Computed values

- NaHf2N3 (sodium hafnium nitride) (P-3m1), biaxially strained by -0.5% in the (0001) plane: r2SCAN (remark: without LO-TO splitting) highest optical phonon frequency at Γ 657 cm⁻¹
- BaAgAuF6 (barium silver gold fluoride) (C2), +4.5% [001]/[010] shear strain: r2SCAN softest optical mode frequency at q = 0 (negative if unstable) 55.16 cm⁻¹
- BeZnTe2 (beryllium zinc telluride) (Pmn21), ε_[001] = -1.2%, uniaxial: HSE06 computed Eg^dir 2.622 eV
- Cu2CdGeTe4 (I-42m), -1.6% uniaxial strain along [001]: r2SCAN a-axis lattice constant 6.219 Å, cell length c 11.80 Å, mass density 5.983 g/cm^3, avg. NN distance rNN 2.611 Å, shortest Cu–neighbor distance in the first coordination shell 2.569 Å, longest Cu–neighbour distance in the first coordination sphere 2.569 Å [observed: unstrained Cu2CdGeTe4 (tetragonal, I-42m): a = 6.14 Å (XRD), density = 6.05 g/cm³]
- Ba3Au2Zn2As4 (P-3m1): PBEsol softest optical mode frequency at q = 0 (negative if unstable) 31.82 cm⁻¹
- ZrNiCu4 intermetallic (F-43m): HSE06 (remark: doubtful: it includes the strain energy of another functional's geometry) E_f -0.11 eV atom⁻¹
- RbLi2BiBr3Cl3 (P1), biaxially strained by +1% in the (100) plane: LDA mean atomic volume 29.9 Å^3/atom
- manganese aluminum (Pm-3m): SCAN+rVV10 net magnetic moment μ 1.66 μ_B/atom
- Ca3In2Al intermetallic (Cmmm): PBEsol K0 39 GPa
- Cd4S3Te (Cmmm): LDA mean atomic volume 21.0 Å^3/atom
- BaMn2BiAs (barium manganese bismuth arsenide) (I4mm): PBEsol (remark: not the ground state) softest optical mode frequency at q = 0 (negative if unstable) 75.75 cm⁻¹
- Li5Se (lithium selenide) (P-62m), lattice parameters set to Ag5Se values: HISS D(E) averaged from about 0.2 eV below to about 0.2 eV above EF 0.271 states/eV per atom
- Ba4MgTe5 (barium magnesium telluride) (I4/mmm): PET-OMat-S (machine-learned potential) K0 28 GPa
- Zr2Zn intermetallic (I4/mmm): optB86b-vdW (remark: doubtful: it includes the strain energy of another functional's geometry) E_f -0.18 eV atom⁻¹
- Al2GeSi (Cm): PET-MAD-S 1.6 (machine-learned potential) mean atomic volume 17.3 Å^3/atom
- LaRu2GeP (I4mm), biaxially strained by -1% in the (001) plane: HSE06 softest optical mode frequency at q = 0 (negative if unstable) 120.3 cm⁻¹
- YAl3N4 (yttrium aluminum nitride) (R3m): PET-MAD-S 1.6+D3(BJ) (machine-learned potential) mean atomic volume 12.1 Å^3/atom
- TiPtAl2 (P4/mmm): PET-OMat-S (machine-learned potential) E_f -0.69 eV atom⁻¹
- Sn4Se3S3 (P2/m): rVV10 D(E) averaged from about 0.4 eV below to about 0.4 eV above EF 0.467 states/eV per atom, maximum zone-centre vibrational frequency of the computational cell 238.1 cm⁻¹, ΔE_mix vs. R-3m Sn2Se3 and R-3m Sn2S3 6.591 meV atom⁻¹
- LaCo2B2 (lanthanum cobalt boride) (Fddd), lattice parameters set to YCo2B2 values: r2SCAN electron-phonon coupling constant λ 0.359, electron mean free path at 300 K 5.906 nm
- TaVMoIr intermetallic (F-43m): r2SCAN intrinsic resistivity at 300 K 49.9 μΩ·cm
- Sr2AuSb (Fm-3m): PBEsol+D3 mean atomic volume 28.8 Å^3/atom
- RbZnSb (rubidium zinc antimonide) (P-6m2), lattice parameters set to RbZnAs values: LDA computed energy band gap 0.16 eV
- Mg2Cd3ZnTe6 (P-4m2): r2SCAN E_f -0.72 eV atom⁻¹
- CaYAg2Ga4 intermetallic (Amm2): r2SCAN intrinsic resistivity at 300 K 24.8 μΩ·cm
- YHgNS (R-3m): rVV10 (remark: without LO-TO splitting) highest optical phonon frequency at Γ 313 cm⁻¹
- iron diantimonide (I4/mcm): HISS (remark: doubtful; without LO-TO splitting) highest optical phonon frequency at Γ 157 cm⁻¹ [observed: FeSb2 (orthorhombic Pnnm): highest zone-centre phonon = 276.9 cm⁻¹ (single crystal, 5 K, infrared reflectance)]
- Sr4ZnAl intermetallic (P4/mmm): PBEsol elastic stiffness constant C44 15.18 GPa, direction-averaged ωp 3.073 eV, free-carrier plasma energy in the ab plane 3.209 eV, free-carrier plasma energy in the c direction 2.780 eV, directionally averaged resistivity–mean free path product 24.39 10⁻¹⁶ Ω m², (ρλ)_ab 21.40 10⁻¹⁶ Ω m²
- A15 Mo3Ir, ε_[111] = -2%, uniaxial: LDA D(E) averaged from about 0.2 eV below to about 0.2 eV above EF 1.136 states/eV per atom
- ZrSn3Te5Se3 (P1): OFR2 (remark: doubtful: it includes the strain energy of another functional's geometry) ΔE_mix vs. P2/m ZrSn3Se8 and P2/m ZrSn3Te8 3.150 meV atom⁻¹
- Rb2SiGeH6 (Pm): N12 effective mass of electrons 0.69 m_e
- AlSiSe (R-3m), lattice parameters set to AlSiS values: r²SCAN+rVV10 avg. NN distance rNN 2.369 Å, ⟨d⟩ from the Se site to its 3 NNs 2.415 Å